Calculated properties

[r2SCAN] ordered Mg0.4Zn0.6O in Imm2, #44: length of lattice vector a = 3.228 Å, unit cell dimension b = 16.09 Å, unit cell dimension c = 4.558 Å, crystallographic density Dx = 4.556 g cm⁻³, mean NN distance = 1.968 Å, d_min(Mg–first shell) = 1.961 Å
[PBE] ScYO3 in R-3c: length of lattice vector a = 5.746 Å, unit cell dimension c = 15.03 Å, crystallographic density Dx = 4.216 g cm⁻³, mean NN distance = 2.030 Å; vs experimental value: ScYO3 (perovskite, Pnma): density 4.931 g/cm³ (from unit-cell volume)
[PBE] titanium platinum silicide Ti4PtSi3 in Pm, #6, -3% uniaxial strain along [001]: length of lattice vector a = 5.101 Å, unit cell dimension b = 3.759 Å, unit cell dimension c = 6.486 Å, crystallographic density Dx = 6.287 g cm⁻³, mean NN distance = 2.521 Å, d_min(Pt–first shell) = 2.451 Å
[PBE] sodium iron oxide Na2FeO4 in Cmcm, #63, -2.4% biaxial strain in the (001) plane: length of lattice vector a = 5.761 Å, unit cell dimension b = 9.123 Å, unit cell dimension c = 7.339 Å, crystallographic density Dx = 2.855 g cm⁻³, mean NN distance = 1.855 Å, d_min(Fe–first shell) = 1.642 Å; vs experimental value: Na2FeO4 (Cmcm): a = 5.675, b = 9.349, c = 7.16 Å (powder, diffraction cell quoted from ICSD 50478, on the paper's own axes)
[PBE] MgZnO2 in Pmc21: length of lattice vector a = 3.305 Å, unit cell dimension b = 5.677 Å, unit cell dimension c = 5.233 Å, crystallographic density Dx = 4.116 g cm⁻³, mean NN distance = 1.988 Å, minimum distance from Zn to any other atom = 2.001 Å
[r2SCAN] PdNiGe2 in Pmc21, -1.5% biaxial strain in the (001) plane: length of lattice vector a = 3.450 Å, unit cell dimension b = 5.982 Å, unit cell dimension c = 5.631 Å, crystallographic density Dx = 8.869 g cm⁻³, mean NN distance = 2.393 Å, d_min(Ge–first shell) = 2.368 Å
[PBE] Li4Co3Si in R32: length of lattice vector a = 6.964 Å, unit cell dimension c = 14.50 Å
[PBE] In4Al2N3P3 in Cm: length of lattice vector a = 6.475 Å, unit cell dimension b = 11.22 Å, unit cell dimension c = 6.218 Å, crystallographic density Dx = 4.766 g cm⁻³, mean NN distance = 2.143 Å, lattice angle β of the conventional cell = 90.09 degrees
[PBE] cobalt nickel silicide Co4NiSi10 in C2/m, #12, -0.8% uniaxial strain along [001]: length of lattice vector a = 12.60 Å, unit cell dimension b = 3.808 Å, unit cell dimension c = 9.281 Å, crystallographic density Dx = 4.951 g cm⁻³, mean NN distance = 2.310 Å, d_min(Si–first shell) = 2.295 Å
[PBE] hafnium zirconium iron arsenide Hf4ZrFeAs9 in P4/n, #85: length of lattice vector a = 8.276 Å, unit cell dimension c = 8.152 Å
[PBE] ordered InP0.5As0.5 in P-4m2, #115: length of lattice vector a = 4.296 Å, unit cell dimension c = 6.071 Å, crystallographic density Dx = 4.974 g cm⁻³, mean NN distance = 2.615 Å
[PBEsol] sodium lithium titanium oxide NaLiTi2O4 in C2/m, #12, -1% biaxial strain in the (001) plane: length of lattice vector a = 10.50 Å, unit cell dimension b = 2.891 Å, unit cell dimension c = 5.095 Å, crystallographic density Dx = 4.120 g cm⁻³, mean NN distance = 2.067 Å, d_min(O–first shell) = 2.021 Å
[PBE] Ba2ZrTiO6 in Pmm2, +0.5% biaxial strain in the (010) plane: length of lattice vector a = 4.160 Å, unit cell dimension b = 8.153 Å, unit cell dimension c = 4.236 Å, crystallographic density Dx = 5.892 g cm⁻³, mean NN distance = 2.154 Å, d_min(Ti–first shell) = 1.814 Å
[PBE] samarium manganese phosphide Sm2Mn12P7 in P-6, #174: length of lattice vector a = 9.336 Å, unit cell dimension c = 3.623 Å
[PBEsol] Cd-Al compound Cd5Al3 in Amm2, #38, -1.5% biaxial strain in the (001) plane: length of lattice vector a = 5.107 Å, unit cell dimension b = 5.594 Å, d_min(Cd–first shell) = 2.796 Å
[PBEsol] tungsten oxide WO3 in Pm-3m, #221, -1.6% biaxial strain in the (111) plane: length of lattice vector a = 3.792 Å, crystallographic density Dx = 7.066 g cm⁻³, mean NN distance = 1.896 Å, d_min(W–first shell) = 1.896 Å, largest W–ligand distance in the first coordination shell = 1.896 Å, εzz (z normal to the (111) plane) = 1.922 %; vs experimental value: unstrained WO3 (P21/c): density 7.16 g/cm³ (specific gravity); unstrained WO3 (Pm-3m): a = 3.772 Å (powder)
[PBE] potassium molybdenum chloride K3Mo2Cl9 in P63/mmc, #194, +2.4% biaxial strain in the (0001) plane: length of lattice vector a = 7.345 Å, unit cell dimension c = 17.47 Å, crystallographic density Dx = 2.557 g cm⁻³, mean NN distance = 2.638 Å, d_min(K–first shell) = 3.308 Å, largest K–ligand distance in the first coordination shell = 4.016 Å
[PBE] ordered Mg0.25Zn0.75O in Cm, #8, +3% uniaxial strain along [001]: length of lattice vector a = 11.95 Å, unit cell dimension b = 3.255 Å, unit cell dimension c = 5.849 Å, crystallographic density Dx = 4.760 g cm⁻³, mean NN distance = 2.000 Å, d_min(Mg–first shell) = 1.986 Å
[PBE] Ag2Na2Cl3Br in Pmm2, #25: length of lattice vector a = 4.066 Å, unit cell dimension b = 5.789 Å, unit cell dimension c = 7.988 Å, crystallographic density Dx = 3.956 g cm⁻³, mean NN distance = 2.808 Å, d_min(Na–first shell) = 2.778 Å
[PBEsol] Ti5C2N3 in R-3m, #166, +1% biaxial strain in the (0001) plane: length of lattice vector a = 3.028 Å, unit cell dimension c = 36.54 Å, crystallographic density Dx = 5.244 g cm⁻³, mean NN distance = 2.118 Å, d_min(Ti–first shell) = 2.111 Å, largest Ti–ligand distance in the first coordination shell = 2.155 Å
[PBEsol] marcasite-type OsP2: length of lattice vector a = 5.095 Å, unit cell dimension b = 5.888 Å, unit cell dimension c = 2.911 Å, crystallographic density Dx = 9.591 g cm⁻³, mean NN distance = 2.275 Å, d_min(Os–first shell) = 2.339 Å; vs experimental value: a = 5.084, b = 5.874, c = 2.904 Å (single crystal, 120 K, single-crystal X-ray diffraction, on the paper's own axes), density 9.531 g/cm³ (loellingite, 298 K)
[r2SCAN+D3(BJ)] Sn3PtS6Se2 in Cm, #8, at 2 GPa: length of lattice vector a = 23.17 Å, unit cell dimension b = 3.651 Å, unit cell dimension c = 6.311 Å, crystallographic density Dx = 5.818 g cm⁻³, mean NN distance = 2.507 Å, d_min(Sn–first shell) = 2.538 Å
[LDA] Li-Au compound Li3Au in Fm-3m, #225: length of lattice vector a = 6.101 Å, crystallographic density Dx = 6.370 g cm⁻³, mean NN distance = 2.642 Å; vs experimental value: a = 6.302 Å (Fe3Al type (D0_3))
[PBE+U] barium copper manganese fluoride BaCuMnF7 in C2/c, #15: length of lattice vector a = 9.365 Å, unit cell dimension b = 9.388 Å, unit cell dimension c = 7.791 Å, lattice angle β of the conventional cell = 122.7 degrees
[PBEsol] LiBiV2O7 in C2, -0.8% uniaxial strain along [001]: length of lattice vector a = 7.130 Å, unit cell dimension b = 8.763 Å, unit cell dimension c = 4.878 Å, crystallographic density Dx = 4.740 g cm⁻³, mean NN distance = 1.787 Å, d_min(Bi–first shell) = 2.212 Å
[PBE] Ta3Ni2Si in Fd-3m: length of lattice vector a = 11.18 Å
[PBE] In2GaPAs2 in Imm2, #44, +0.5% biaxial strain in the (100) plane: length of lattice vector a = 4.188 Å, unit cell dimension b = 4.244 Å, unit cell dimension c = 18.04 Å, crystallographic density Dx = 4.974 g cm⁻³, mean NN distance = 2.559 Å, d_min(As–first shell) = 2.529 Å
[PBEsol] siderite (FeCO3) in R-3c, #167, +0.8% biaxial strain in the (0001) plane: length of lattice vector a = 4.712 Å, unit cell dimension c = 14.74 Å, crystallographic density Dx = 4.071 g cm⁻³, mean NN distance = 1.459 Å, d_min(Fe–first shell) = 2.118 Å, largest Fe–ligand distance in the first coordination shell = 2.118 Å; vs experimental value: unstrained FeCO3 (siderite, R-3c): a = 4.72, c = 15.46 Å, density 3.85 g/cm³
[PBE] Co2Ni2SiGe in P3m1, #156: length of lattice vector a = 3.952 Å, unit cell dimension c = 5.003 Å, crystallographic density Dx = 8.242 g cm⁻³, mean NN distance = 2.346 Å
[PBEsol] indium gallium aluminum arsenide In2GaAlAs4 in Pmm2, #25, +2.4% biaxial strain in the (010) plane: length of lattice vector a = 4.253 Å, unit cell dimension b = 4.098 Å, unit cell dimension c = 12.05 Å, crystallographic density Dx = 4.950 g cm⁻³, mean NN distance = 2.550 Å, d_min(Ga–first shell) = 2.502 Å
[PBE] WCrGe2Si2 in Amm2, #38, +2% biaxial strain in the (100) plane: length of lattice vector a = 4.537 Å, unit cell dimension b = 4.665 Å, unit cell dimension c = 8.120 Å, crystallographic density Dx = 8.450 g cm⁻³, mean NN distance = 2.598 Å, d_min(W–first shell) = 2.593 Å
[PBEsol] magnesium cadmium zinc sulfide MgCdZn2S4 in P3m1, #156, -1.5% uniaxial strain along [0001]: length of lattice vector a = 3.930 Å, unit cell dimension c = 12.69 Å, crystallographic density Dx = 3.869 g cm⁻³, mean NN distance = 2.356 Å, d_min(S–first shell) = 2.306 Å, largest S–ligand distance in the first coordination shell = 2.501 Å